DFT results

We ran HSE06 on the (010) facet of TaNbP4 (tantalum niobium phosphide) [Cm] (film thickness 9.7 Å) and found that its calculated VBM–CBM gap is 0.00 eV.
We ran HSE06@PBE on the (11-20) surface of AlGaN2 [P3m1] (7.9 Å film) and found that its calculated VBM–CBM gap is 3.27 eV.
We ran r²SCAN on the (010) facet of GaNbO4 (gallium niobium oxide) [Cmmm] (film thickness 13.4 Å) and found that its calculated VBM–CBM gap is 2.32 eV.
When a two-dimensional (2D) nanosheet of In2SeS [R3m] (N = 2 layers) is calculated with HSE06@PBE, the calculated VBM–CBM gap is 1.80 eV.
When the hexagonal Na3Sb(10-10) surface [P63/mmc] (film thickness 4.6 Å) is calculated with HSE06@PBE, the calculated VBM–CBM gap is 0.85 eV. Experimentally, Na3Sb (hexagonal, Na3As type, P63/mmc) has a band gap of 1.1 eV (n-type).
When beta-AlCo is calculated with GGA-PBEsol, the calculated VBM–CBM gap is 0.00 eV. In the lab, it shows a band gap of 0 eV (metallic, no gap).
We ran PBE0 on PbSb2O6 [P-31m] and found that its calculated VBM–CBM gap is 3.81 eV. Measurements on PbSb2O6 (P-31m) find an optical gap of 3.54 eV (taking the edge as indirect, at an unstated temperature, by diffuse reflectance, on a powder).
We ran PBE0@PBE on the ZnMgSSe(11-20) surface [P3m1] (film thickness 12.1 Å) and found that its calculated VBM–CBM gap is 4.05 eV.
We ran GGA-PBEsol on the (100) surface of ZrO2 [P42/nmc] (9.1 Å film) and found that its calculated VBM–CBM gap is 2.90 eV. Experiment gives bulk ZrO2 (tetragonal, P42/nmc) a band gap of 5.8 eV.
We ran r²SCAN+rVV10 on a two-dimensional (2D) nanosheet of WMoO6 (tungsten molybdenum oxide) [Amm2] (1L) and found that its calculated VBM–CBM gap is 0.31 eV.
When a two-dimensional (2D) nanosheet of BiSbSe2Te [R3m] (N = 3 layers) is calculated with SCAN, the calculated VBM–CBM gap is 0.55 eV. Experimentally, bulk BiSbSe2Te (phase not stated) has a band gap of 0.3 eV (single crystal, approximate, bulk gap of topological insulator).
When fluorite-type SrCl2 [Fm-3m] is calculated with r²SCAN+rVV10+SOC, the calculated VBM–CBM gap is 5.87 eV. When it is measured, the band gap is 7.5 eV (Cl K and L2).
When the rock-salt SrS(001) surface (film thickness 17.7 Å) is calculated with LDA, the calculated VBM–CBM gap is 2.18 eV. As measured, bulk SrS (Fm-3m) has a band gap of 4.1 eV (298 K).
We ran GGA-PBE on the (0001) surface of GeSb2Se2Te2 [R-3m] (13.0 Å film) and found that its calculated VBM–CBM gap is 0.49 eV.
We ran HSE06@PBE on NbNO [I41md] and found that its calculated VBM–CBM gap is 2.47 eV. Experimentally, NbNO (P21/c) has an optical gap of 2.1 eV (at an unstated temperature, on a film).
When Hf3P2 [Pnma] is calculated with GGA-PBEsol, the calculated VBM–CBM gap is 0.00 eV.
When the (100) facet of AlNbO4 (aluminum niobium oxide) [P21] (film thickness 4.9 Å) is calculated with HSE06, the calculated VBM–CBM gap is 4.53 eV.
When the (001) facet of LuTaO4 (lutetium tantalum oxide) [P2/c] (film thickness 10.5 Å) is calculated with GGA-PBE, the calculated VBM–CBM gap is 3.60 eV.
When Cd3ZnTe2Se2 [Cmm2] is calculated with GGA-PBEsol, the calculated VBM–CBM gap is 0.58 eV.
We ran optB88-vdW on the (100) surface of GeSi2 [C2/m] (5.8 Å film, hydrogen-capped) and found that its calculated VBM–CBM gap is 1.65 eV.
We ran PBE+U+D3 on a two-dimensional (2D) nanosheet of SnCuO2 (tin copper oxide) [P4mm] (N = 3 layers) and found that its calculated VBM–CBM gap is 0.00 eV.
When a two-dimensional (2D) nanosheet of ZnSe (zinc selenide) [P4/nmm] (N = 2 layers) is calculated with PBE+D3, the calculated VBM–CBM gap is 2.02 eV. As measured, bulk ZnSe (phase not stated) has a band gap of 2.7 eV (300 K, direct; zincblende and wurtzite not distinguished).
When the (001) facet of TiMoAl4 intermetallic [C2/m] (film thickness 18.1 Å) is calculated with r²SCAN, the calculated VBM–CBM gap is 0.00 eV.
When the MgSiSb2(010) surface [Pna21] (film thickness 4.5 Å) is calculated with GGA-PBE, the calculated VBM–CBM gap is 0.90 eV.